Simulation summary

* cubic Ba2ZrMnO6 [Fm-3m, no. 225]: MACE-MPA-0 (machine-learned potential) (remark: not the ground state) compression modulus 132 GPa
* triclinic Mg6InBi5 [P-1, no. 2]: DFT (PBEsol) Debye temperature from elastic constants 153.8 K
* monoclinic Ca4Al3GaAs4O4 [Cm, no. 8]: r2SCAN meta-GGA effective mass of electrons 0.32 m₀
* rhombohedral Ba2SrSi3O9 [R-3m, no. 166]: SevenNet-l3i5+D3(BJ) (machine-learned potential) modulus of rigidity (Hill average) 85.24 GPa, E_VRH 211.4 GPa, single-crystal elastic constant C11 259.4 GPa, single-crystal elastic constant C12 101.5 GPa, single-crystal elastic constant C13 32.95 GPa, single-crystal elastic constant C33 366.7 GPa
* CaSnO3 [R-3], Re substituting for Sn, 1 in 8: DFT-LDA theoretical widest band gap in the vicinity of the Fermi level 2.353 eV, theoretical HOMO-LUMO gap 0.358 eV; vs measured: undoped CaSnO3 (R-3): band gap = 4.4 eV (powder, optical absorption)
* cubic MgNbRuAl(110) surface [F-43m, no. 216], film 17.7 angstroms in thickness: TASK electron work function 3.88 eV
* TaNi2AlGe2 [I4mm]: SCAN (remark: doubtful: it includes the strain energy of another functional's geometry) E_form -0.25 eV/atom
* tetragonal Ti2SiAs3 [P-4m2, no. 115], Hf substituting for Ti (HfTi), substitution level 1/8: mBEEF (remark: doubtful: it includes the strain energy of another functional's geometry) energy of substitution -0.16 eV
* trigonal Mg3IrCu2(10-10) surface [P-3m1, no. 164], film 7.6 angstroms in thickness: r2SCAN meta-GGA average nearest-neighbour interatomic distance 2.542 Å, height difference between the highest and lowest nuclei in the film 7.500 Å, minimum interatomic distance 2.457 Å
* tetragonal NaAgGa2S4 [I-4, no. 82], neutral missing Ga atom (VGa) (site 2 of 2), simulation box of 32 atoms: r2SCAN meta-GGA net magnetic moment of the simulation cell (spin only) 2.998 Bohr magnetons, maximum local spin moment 0.234 Bohr magnetons
* TiTe [Pnma], (001) surface, 10.0 Å film: r2SCAN+rVV10 electron work function 4.11 eV
* hexagonal FrZnAs [P6_3/mmc, no. 194], Hg substituting for Zn (HgZn), substitution level 1/8: optPBE-vdW theoretical HOMO-LUMO gap 0.000 eV
* cubic Cs2KIrH6 [Fm-3m, no. 225]: HSE06 hybrid DFT theoretical electronic band gap 3.94 eV
* hexagonal GeI2 [P6_3mc, no. 186]: MS0 effective mass of electrons 0.32 m₀
* trigonal TiIrSi [P31m, no. 157], Mn substituting for Ti (MnTi), substitution level 1/9: HSE06 hybrid DFT energy of substitution 1.50 eV
* trigonal Mg3Y2Au4(10-10) surface [P-3m1, no. 164], film 16.4 angstroms in thickness: MS0 (remark: doubtful: it includes the strain energy of another functional's geometry) surface energy 1.05 J m⁻²
* tetragonal WIr2Al(110) surface [P4/mmm, no. 123], film 6.0 angstroms in thickness: PET-MAD-S 1.6 (machine-learned potential) surface energy 3.07 J m⁻²
* Zr3Co2Zn [P4/mmm], neutral Co-on-Zr antisite (next to 8 Co and 6 Zr), 24-atom cell, from the pure elements: r2SCAN+rVV10 (remark: doubtful: the cells may be in different spin or electronic states, so their differences needn't come from the stated change) E_f -1.26 eV
* monoclinic ordered SnS1.5Se0.5 [C2, no. 5], Sb substituting for S (SbS) (site 2 of 2), substitution level 1/18: DFT (PBEsol) energy of substitution 1.31 eV
* tetragonal AgCuCdSiS4 [I-4, no. 82], Sb substituting for Cd (SbCd), substitution level 1/4: MACE-MPA-0+D3(BJ) (machine-learned potential) energy of substitution 1.85 eV
* HfTiSe4 [P2/m], Ta substituting for Ti, 1 in 4: r2SCAN+D3(BJ) a 6.139 Å, length of lattice vector b 3.641 Å, c-axis length 6.316 Å, mean distance between the dopant and its 6 nearest neighbours 2.588 Å, relative change in volume per atom -0.057 %
* monoclinic ordered Ge1.5Si1.5C2 [C2, no. 5], Sb substituting for Si (SbSi) (site 3 of 3), substitution level 1/15: HSE06 hybrid DFT near-Fermi-level density of states (DOS, window half-width ≈ 0.4 eV) 0.078 states/eV per atom
* rhombohedral Mg2BiN(11-20) surface [R-3m, no. 166], film 9.9 angstroms in thickness: r2SCAN meta-GGA electron work function 4.15 eV
* tetragonal BaZn2Si2(100) surface [I4/mmm, no. 139], film 6.7 angstroms in thickness: r2SCAN+SOC surface energy 0.89 J m⁻²
* monoclinic PtCuZn3 [C2/c, no. 15]: r2SCAN meta-GGA a 4.573 Å, length of lattice vector b 13.55 Å, c-axis length 4.561 Å, density 11.20 g/cm^3, average nearest-neighbour interatomic distance 2.643 Å, interaxial angle β in the conventional cell 107.3 degrees
* hexagonal WRh3(10-10) surface [P6_3/mmc, no. 194], film 14.1 angstroms in thickness: r2SCAN meta-GGA near-Fermi-level density of states (DOS, window half-width ≈ 0.2 eV) 0.797 states/eV per atom
* trigonal Ti6PdSb2 [P31m, no. 157], neutral missing Ti atom (VTi) (13-fold site), simulation box of 27 atoms: DFT-LDA near-Fermi-level density of states (DOS, window half-width ≈ 0.4 eV) 1.100 states/eV per atom
* Zr3Se, thin (110)-oriented layer, thickness ≈ 8 Å, Sn substituted for the outermost Zr: HSE06 hybrid DFT near-Fermi-level density of states (DOS, window half-width ≈ 0.2 eV) 0.310 states/eV per atom
* SrPb4Se4S [Immm]: PET-OMat-S (machine-learned potential) volume 29.7 Å3/atom
* 2H-YCuO2 [P6_3/mmc, no. 194], Ag substituting for Cu (AgCu), substitution level 1/8: HSE06 hybrid DFT (remark: doubtful: it includes the strain energy of another functional's geometry) energy of substitution 0.75 eV
* NiCu2Al [P4/mmm], Hg substituting for Al, 1 in 8: OFR2 near-Fermi-level density of states (DOS, window half-width ≈ 0.4 eV) 0.413 states/eV per atom
* trigonal Cs2LiIrBr6(11-20) surface [P-3m1, no. 164], film 7.4 angstroms in thickness: HSE06 hybrid DFT surface energy 0.13 J m⁻²